HISS gives rhombohedral lanthanum aluminium oxide [R$\bar{3}$c] (+1.6% strain applied along the [0001] axis) a theoretical band gap E$_{g}$ of 6.0 eV. In experiments on unstrained LaAlO3 (perovskite, R-3c), the band gap is 5.6 eV.
HSE12s+SOC gives rhombohedral BaPdZn$_{2}$ [R$\bar{3}$m] ((0001) in-plane biaxial strain of +3.6%) a theoretical band gap E$_{g}$ of 0.0 eV.
HSE06 hybrid DFT gives ilmenite-type magnesium metagermanate ((10$\bar{1}$0) in-plane biaxial strain of +1.5%) a theoretical band gap E$_{g}$ of 5.7 eV. When unstrained MgGeO3 (Pbca) is measured, the optical gap is 5.68 eV (polycrystal, 295 K, diffuse reflectance).
HSE06 hybrid DFT predicts that trigonal KRhS$_{2}$ [P$\bar{3}$m1] has a theoretical band gap E$_{g}$ of 2.3 eV.
r2SCAN50 gives rhombohedral LaGaSe$_{2}$ [R$\bar{3}$m] a theoretical band gap E$_{g}$ of 3.6 eV.
HSE06 hybrid DFT gives rhombohedral Sc$_{5}$Al$_{2}$N$_{7}$ [R$\bar{3}$m] ((0001) in-plane biaxial strain of +1.5%) a theoretical band gap E$_{g}$ of 1.3 eV.
DFT (PBEsol) predicts that Zn2Hg2SeTe3 [P3m1] (-0.8% biaxial strain in the (10-10) plane) has a theoretical band gap E$_{g}$ of 0.0 eV.
r2SCAN-L predicts that monoclinic Pd$_{5}$Al [C2/m] has a theoretical band gap E$_{g}$ of 0.0 eV.
HSE06 hybrid DFT gives trigonal CdTiTeO$_{6}$ [P312] (in the unit cell of MgTiTeO$_{6}$) a theoretical band gap E$_{g}$ of 3.7 eV.
MS0 predicts that Ba3AsBr3 [No. 221] (cell parameters taken from Sr3AsBr3) has a theoretical band gap E$_{g}$ of 0.9 eV.
HSE12 gives AgF3 [R-3c] (remark: doubtful) a theoretical band gap E$_{g}$ of 0.0 eV.
HSE06 hybrid DFT predicts that griceite (lithium fluoride) has a theoretical band gap E$_{g}$ of 11.5 eV. As measured, it has a band gap of 13.7 eV (single crystal, direct).